Calculated properties

PBEsol+D3(BJ) run on metacinnabar (HgS), (110) surface, film thickness 22.9 Å (remark: doubtful: the gap is so narrow that the bands may be crossed or inverted) finished: calculated bandgap = 0.1 eV [lab value: HgS (F-43m): optical gap = 0.54 eV (film, absorption edge from transmission and reflection)]
GGA-PBEsol run on TiIrSi2(001) (space group P21/m), film thickness 12.0 Å finished: calculated bandgap = 0.0 eV
GGA-PBEsol run on K4Br3Cl (space group Pm-3m) finished: calculated bandgap = 4.5 eV
HSE run on tetradymite-type Sb2SeTe2 (space group R-3m), sheet, 2 layers finished: calculated bandgap = 0.6 eV [lab value: bulk Sb2SeTe2 (R-3m): band gap = 0.34 eV (296 K, optical transmission)]
GW (G₀W₀@PBEsol) run on SiS2-type BeCl2 finished: calculated bandgap = 9.2 eV
GGA-PBE run on Ga2Al3P2As3(11-20) (space group R3m), film thickness 4.0 Å finished: calculated bandgap = 1.9 eV
HSE run on MgZnO2 (space group P4/mmm) finished: calculated bandgap = 3.2 eV [lab value: MgZnO2 (alloy, P63mc): band gap = 4.5 eV (film)]
HSE06@PBE run on Ga3Al2PAs4 (space group Cm) finished: calculated bandgap = 1.7 eV
GGA-PBE run on Os2CrFeSb6As2 (space group Cm) (remark: doubtful) finished: calculated bandgap = 0.0 eV
HSE run on Cs2GeCl6, film with its surfaces parallel to the (111) planes, ~11 Å thick finished: calculated bandgap = 3.7 eV
HSE06@PBE run on GaAlO3(10-11) (space group R-3), film thickness 4.0 Å finished: calculated bandgap = 4.4 eV [lab value: GaAlO3 (alloy, R-3c): band gap = 6.45 eV (film, XPS energy-loss onset)]
LDA run on Ga5P3As2(11-20) (space group R3m), film thickness 5.9 Å finished: calculated bandgap = 0.2 eV [lab value: bulk GaAs0.4P0.6 (alloy, F-43m): band gap = 2.1 eV (300 K)]
HSE06@PBE run on CdMgTe2(11-20) (space group P3m1), film thickness 7.0 Å finished: calculated bandgap = 2.8 eV
LDA run on Pt3SSe5 (space group R3), free-standing 2D crystal, 1L finished: calculated bandgap = 1.4 eV
HSE06@PBE run on GeSnO4 (space group Cmmm), (010) surface, 13.3 Å film finished: calculated bandgap = 2.3 eV
optB86b-vdW run on 1T-HfS2 (space group P-3m1), free-standing 2D crystal, 1L finished: calculated bandgap = 1.2 eV [lab value: bulk HfS2 (P-3m1): band gap = 1.96 eV (indirect)]
GGA-PBE run on GeSb2SeTe3 (space group R3m), free-standing 2D crystal, 1L finished: calculated bandgap = 0.4 eV
HSE06@PBE run on HfPtS2Se2 (space group Pm) finished: calculated bandgap = 1.0 eV
HSE06@PBE run on sphalerite-type CdSe(110), film thickness 8.6 Å finished: calculated bandgap = 2.2 eV [lab value: bulk CdSe (sphalerite, F-43m): band gap = 1.7 eV (300 K, direct)]
LDA run on PbCdSeTe (space group R3m), (11-20) surface, 4.2 Å film finished: calculated bandgap = 1.3 eV
B3LYP run on GeBiSbTe4 (space group R3m) (remark: doubtful: the step to a band edge, which was taken from another method's bands, may not hold here) finished: calculated bandgap = 0.6 eV [lab value: GeBiSbTe4 (trigonal, R-3m): band gap = 0.2 eV]
HSE run on rock salt CaTe(110) (space group Fm-3m), film thickness 8.9 Å finished: calculated bandgap = 2.4 eV [lab value: bulk CaTe (Fm-3m): optical gap = 4.1 eV]
GGA-PBE run on CsCl-type CsI(110) (space group Pm-3m), film thickness 6.6 Å finished: calculated bandgap = 3.4 eV [lab value: bulk CsI (Pm-3m): band gap = 6.1 eV (300 K, Tl-activated scintillator)]
GGA-PBE run on BiRuO3(11-20) (space group R3c), film thickness 8.7 Å finished: calculated bandgap = 0.0 eV
HSE06@PBE run on Al3GaP4 (space group P-43m) finished: calculated bandgap = 2.3 eV
HSE06@PBE run on AlBP2 (space group P-4m2) finished: calculated bandgap = 1.3 eV
PBE0@PBE run on YTeF (space group P4/nmm) finished: calculated bandgap = 1.9 eV
HSE06@PBE run on alpha-PbO (space group P4/nmm) finished: calculated bandgap = 2.0 eV [lab value: band gap = 1.8 eV (tetragonal alpha-PbO (litharge), single crystal, reflectivity)]
PW91 run on InGaAl2N4 (space group Pm) finished: calculated bandgap = 1.6 eV
HSE06@PBE run on InGaS2 (space group Pmn21) finished: calculated bandgap = 2.1 eV
GGA-PBE run on ZrTiSn2Se8 (space group P2/m) finished: calculated bandgap = 0.0 eV
HSE run on zinc blende SiSn finished: calculated bandgap = 1.0 eV